Within DFT-PBEsol, a copper dopant on a zinc site in tetragonal ZnV₂O₄ (1 in 4) (remark: not the ground state; doubtful: the cell isn't fully relaxed) is found to have a mean density of states in a window of roughly ±0.4 eV centred on E_F of 0.675 states/eV per atom, a spin polarization P close to the Fermi level of 71.82 %, a M_tot per cell of 14.22 Bohr magnetons and a maximum atom-resolved spin moment of 1.411 Bohr magnetons. Within hybrid DFT (HSE06), RuPtNi2Si8 (space group P-1) is found to have a mean density of states in a window of roughly ±0.4 eV centred on E_F of 0.184 states/eV per atom. the titanium platinum telluride TiPtTe₄ (space group P-3m1) was studied in rVV10, where its mean density of states in a window of roughly ±0.4 eV centred on E_F equals 0.581 states/eV per atom. As measured, LaFeO3 (Pnma) has an ordered moment of 4.6 μB (orthorhombic perovskite, for Fe). lanthanum ferrite (space group Pnma) was studied in DFT (r2SCAN), where its mean density of states in a window of roughly ±0.4 eV centred on E_F equals 0.155 states/eV per atom, its spin polarization P close to the Fermi level equals -25.76 % and its maximum atom-resolved spin moment equals 4.058 Bohr magnetons. Within hybrid DFT (HSE06), Si₇C₃ (space group Cm) is found to have a mean density of states in a window of roughly ±0.4 eV centred on E_F of 0.073 states/eV per atom. Within DFT-PBEsol, the Sr-Mg-Zn compound SrMg₅Zn₂ (space group Immm) is found to have a mean density of states in a window of roughly ±0.4 eV centred on E_F of 0.463 states/eV per atom. Within hybrid DFT (HSE06), Mg14NbBi (space group P-6m2) is found to have a mean density of states in a window of roughly ±0.4 eV centred on E_F of 0.416 states/eV per atom. Within r²SCAN+rVV10, HfNi2Si2 (space group I4/mmm) is found to have a mean density of states in a window of roughly ±0.4 eV centred on E_F of 0.506 states/eV per atom. Neutral cobalt on the hafnium site (6-fold site) in hafnium cobalt silicide Hf₃Co₄Si₄ (space group Immm) (33-atom cell) was studied in DFT (r2SCAN), where its mean density of states in a window of roughly ±0.4 eV centred on E_F equals 0.549 states/eV per atom, its spin polarization P close to the Fermi level equals -8.28 %, its M_tot per cell equals 4.984 Bohr magnetons and its maximum atom-resolved spin moment equals 1.606 Bohr magnetons. A silver dopant on a manganese site in L21 MnCo₂Sn (25% Ag) was studied in DFT (LDA), where its mean density of states in a window of roughly ±0.4 eV centred on E_F equals 0.765 states/eV per atom, its spin polarization P close to the Fermi level equals 4.60 %, its M_tot per cell equals 15.29 Bohr magnetons and its maximum atom-resolved spin moment equals 2.981 Bohr magnetons. A chromium dopant on a titanium site in L10 titanium aluminide (1 in 16) was studied in DFT-PBEsol, where its mean density of states in a window of roughly ±0.4 eV centred on E_F equals 0.871 states/eV per atom. Within DFT-PBEsol, a neutral vacancy on the gold sublattice in Au-Ag-Cu compound AuAgCu₂ (space group P4/mmm) (32-atom cell) is found to have a mean density of states in a window of roughly ±0.4 eV centred on E_F of 0.288 states/eV per atom. Within DFT-PBEsol, TaPt6Al (space group P4/mmm) is found to have a mean density of states in a window of roughly ±0.4 eV centred on E_F of 0.305 states/eV per atom. Within DFT (r2SCAN), a neutral nitrogen interstitial defect in Mg-In-Al compound Mg₉In₂Al (space group P4/mmm) (48-atom cell) is found to have a mean density of states in a window of roughly ±0.4 eV centred on E_F of 0.383 states/eV per atom. A neutral vacancy on the silicon sublattice in ytterbium ruthenium silicide YbRu₂Si₂ (space group I4/mmm) (25-atom cell) was studied in DFT (r2SCAN) (remark: doubtful: the average over energy may be far from the value at the Fermi level itself, and can even change the other way), where its mean density of states in a window of roughly ±0.4 eV centred on E_F equals 3.028 states/eV per atom. A selenium dopant on a sulfur site (next to 2 Nb and 1 W) in a sheet of NbWS₂Te₂ (1 in 12) was studied in hybrid DFT (HSE06) (remark: doubtful: the cells may differ in a second way, such as a distortion that only some of them made, so their differences needn't come from the stated change), where its mean density of states in a window of roughly ±0.4 eV centred on E_F equals 0.285 states/eV per atom. ordered PtSe₁.₄Te₀.₆ (space group P1) was studied in rVV10, where its mean density of states in a window of roughly ±0.4 eV centred on E_F equals 0.338 states/eV per atom. Within r²SCAN+SOC, a nickel dopant on an iridium site (next to 12 Ir) in Ir-Ga compound Ir₇Ga (space group Fm-3m) (14.3% Ni) is found to have a mean density of states in a window of roughly ±0.4 eV centred on E_F of 1.114 states/eV per atom. Within optB86b-vdW, ordered PdGe₀.₅Si₀.₅ (space group P4mm) is found to have a mean density of states in a window of roughly ±0.4 eV centred on E_F of 0.279 states/eV per atom. A neutral vacancy on the calcium sublattice (site 1 of 2) in calcium zinc germanide CaZnGe (space group P-6m2) (36-atom cell) was studied in mBEEF (remark: doubtful: the average over energy may be far from the value at the Fermi level itself, and can even change the other way), where its mean density of states in a window of roughly ±0.4 eV centred on E_F equals 0.258 states/eV per atom. Within mBEEF, a neutral vacancy on the iron sublattice (8-fold site) in V-Cr-Fe compound V₄CrFe₃ (space group P4/mmm) (32-atom cell) (remark: doubtful) is found to have a mean density of states in a window of roughly ±0.4 eV centred on E_F of 0.770 states/eV per atom, a spin polarization P close to the Fermi level of -4.18 %, a M_tot per cell of 1.695 Bohr magnetons and a maximum atom-resolved spin moment of 1.805 Bohr magnetons. Within BEEF-vdW, a neutral Bi-on-As antisite (5-fold site) in Ba2Ag4BiAs3 (space group P-4m2) (30-atom cell) is found to have a mean density of states in a window of roughly ±0.4 eV centred on E_F of 0.295 states/eV per atom. Within hybrid DFT (HSE06), a lead dopant on a titanium site in barium titanium niobium oxide Ba₂TiNbO₆ (space group Fm-3m) (1 in 4) is found to have a mean density of states in a window of roughly ±0.4 eV centred on E_F of 0.104 states/eV per atom. In experiments on VPt3 (phase not stated), the ordered moment is 1 μB (for V, 1.7 K, atomically ordered). Cu3Au-type VPt₃ was studied in SOGGA, where its mean density of states in a window of roughly ±0.4 eV centred on E_F equals 1.012 states/eV per atom, its spin polarization P close to the Fermi level equals 67.06 % and its maximum atom-resolved spin moment equals 1.397 Bohr magnetons. A neutral vacancy on the zinc sublattice (site 1 of 4) in Hf-Cu-Zn compound Hf₃CuZn₈ (space group Cm) (36-atom cell) was studied in DFT (r2SCAN), where its mean density of states in a window of roughly ±0.4 eV centred on E_F equals 0.563 states/eV per atom. L12 Pt₃Sn was studied in DFT (LDA), where its mean density of states in a window of roughly ±0.4 eV centred on E_F equals 0.345 states/eV per atom. the barium ruthenium rhodium germanide Ba₂RuRhGe₂ (space group P-4m2) was studied in vdW-DF2, where its mean density of states in a window of roughly ±0.4 eV centred on E_F equals 0.582 states/eV per atom. Rh3Co2Al5 (space group P2/m) was studied in optB88-vdW, where its mean density of states in a window of roughly ±0.4 eV centred on E_F equals 0.397 states/eV per atom. Within hybrid DFT (HSE06), Pb substituting for Mg in MgPtPdAu (space group Pmmm) (1 in 8) is found to have a mean density of states in a window of roughly ±0.4 eV centred on E_F of 0.329 states/eV per atom. A vanadium dopant on a molybdenum site (site 1 of 3) in Mo₃SnS₇Te (space group P3m1) (1 in 9) was studied in DFT (LDA), where its mean density of states in a window of roughly ±0.4 eV centred on E_F equals 0.171 states/eV per atom. Within hybrid DFT (HSE06), a neutral Al-on-Ga antisite (site 1 of 3) in Sr2ZnGa4Al3 (space group P-4m2) (30-atom cell) is found to have a mean density of states in a window of roughly ±0.4 eV centred on E_F of 0.201 states/eV per atom. Within hybrid DFT (HSE06), a silicon dopant on a gallium site in Zr-Pt-Ga-Al compound Zr₂Pt₂GaAl (space group P-6m2) (1 in 6) is found to have a mean density of states in a window of roughly ±0.4 eV centred on E_F of 0.517 states/eV per atom.